Calculated properties

* Al₂ScN₃ [I-4m2, #119], -1.5% uniaxial strain along [100]: GGA-PBEsol lowest ω_opt(Γ) (< 0 if imaginary) 198.2 cm^-1, directionally averaged lattice thermal conductivity κ_L at 300 K 90.56 W m-1 K-1, lattice thermal conductivity κ_⊥ (normal to c) at 300 K 113.0 W m-1 K-1, orientation-averaged phonon thermal conductivity at 300 K for isotopically pure material 90.63 W m-1 K-1
* Ca2N2S [C2/c]: r²SCAN lowest ω_opt(Γ) (< 0 if imaginary) 92.53 cm^-1
* SrMg2N2 [P-3m1]: GGA-PBEsol lowest ω_opt(Γ) (< 0 if imaginary) 136.7 cm^-1, directionally averaged lattice thermal conductivity κ_L at 300 K 10.07 W m-1 K-1, lattice thermal conductivity κ_⊥ (normal to c) at 300 K 11.37 W m-1 K-1, lattice contribution to the c-axis thermal conductivity at 300 K 7.493 W m-1 K-1, orientation-averaged phonon thermal conductivity at 300 K for isotopically pure material 10.23 W m-1 K-1
* NiAgMo₆ [Pm-3, #200]: HSE lowest ω_opt(Γ) (< 0 if imaginary) 124.2 cm^-1
* alpha-quartz GeO₂ [P3₁21, #152], +1.5% biaxial strain in the (0001) plane: r²SCAN lowest ω_opt(Γ) (< 0 if imaginary) 115.7 cm^-1, average high-frequency dielectric constant 2.911, directionally averaged long-wavelength refractive index 1.706, Δn (n_e − n_o) 0.018 [expt.: unstrained GeO2 (P42/mnm): electronic permittivity 4.1 (in the basal plane); unstrained GeO2 (hexagonal, P3121): size of the birefringence 0.04; unstrained GeO2 (quartz, P3121): refractive index 1.735]
* Ca₂SF₂ [P-3m1, #164], +1.5% shear strain between [0001] and [1-100]: r²SCAN lowest ω_opt(Γ) (< 0 if imaginary) 155.6 cm^-1, average high-frequency dielectric constant 3.174, directionally averaged long-wavelength refractive index 1.782
* SiGe₄C [P3m1, #156], +1.5% uniaxial strain along [1-100]: DFT-LDA lowest ω_opt(Γ) (< 0 if imaginary) 67.72 cm^-1
* Li₃AsO₄ [I-42m, #121]: HSE lowest ω_opt(Γ) (< 0 if imaginary) 257.9 cm^-1